Simulation summary

formula	symmetry	case	functional	remark	result	experimental value
AlO₄Ta	#216	on the lattice of GaTaO4	PBEsol	-	static dielectric constant κ 3.7	-
rhombohedral Al4C3	R-3m	+2% biaxial strain in the (10-10) plane	DD-r²SCANH	-	computed band gap 2.13 eV	unstrained Al4C3 (R-3m): band gap = 2.3 eV (single crystal, optical absorption)
Ga₂TaTi₄V	#139	+1% biaxial strain in the (001) plane	PBEsol+DMFT	-	largest lasting magnetic moment of any d shell in the paramagnetic regime 1.372 μB; largest unscreened (instantaneous) d-shell local moment 2.244 μB; effective mass enhancement 1.716	-
Ir₂La₂Ni	#71	-	rev-vdW-DF2	doubtful: it includes the strain energy of another functional's geometry	formation energy per atom -0.60 eV atom⁻¹	-
Cu2GaTlS4	I-42m	-	r²SCAN+D3(BJ)-ATM	-	average volume per atom 20.1 A^3/atom	-
MoTa₈W₃	#71	-	PET-OMAD-S (machine-learned potential)	-	Voigt–Reuss–Hill shear modulus 43.57 GPa; Young's modulus (Voigt–Reuss–Hill average) 122.2 GPa; max. Γ phonon freq. (computed cell) 214.6 cm⁻¹; WMo₃–WTa₃ mixing energy (Fm3̄m endmembers as reference) -42.80 meV per atom; VRH Poisson's ratio 0.402; polycrystalline P-wave velocity 3.929 km/s	-
Cu₂GaInS₄	#82	+5.4% shear strain between [001] and [110]	PBEsol	-	strain energy 7.869 meV per atom; shear stress 2.390 GPa	-
F₆KSb	#148	-	SevenNet-0 (machine-learned potential)	without LO-TO splitting	ω_max(Γ) 607 cm⁻¹	-
InN₄ScY₂	#65	-	rVV10	-	me* 0.24 m_e	-
Ba₂OSnSr	#123	-	SevenNet-0 (machine-learned potential)	-	average volume per atom 31.8 A^3/atom	-
Hg₂SeTe₂Zn	#44	-2.4% uniaxial strain along [100]	r²SCAN+D3(BJ)+SOC	-	average volume per atom 29.9 A^3/atom	-
Ag₂AuNi	#160	-	PET-OMat-S (machine-learned potential)	-	lowest zone-center optical phonon frequency (negative if imaginary) 49.37 cm⁻¹	-
antifluorite Na₂Se	-	-	PBEsol	-	average volume per atom 26.0 A^3/atom	volume = 26.31 Å³/atom (diffraction)
As₃Be₂PPbSn	#1	-	HSE06	-	computed band gap 0.58 eV	-
GeRu₂	#189	-	rSCAN	-	formation energy per atom 0.04 eV atom⁻¹	-
Li₂NbO₆Ta	#44	-	r2SCAN	-	average volume per atom 12.4 A^3/atom	-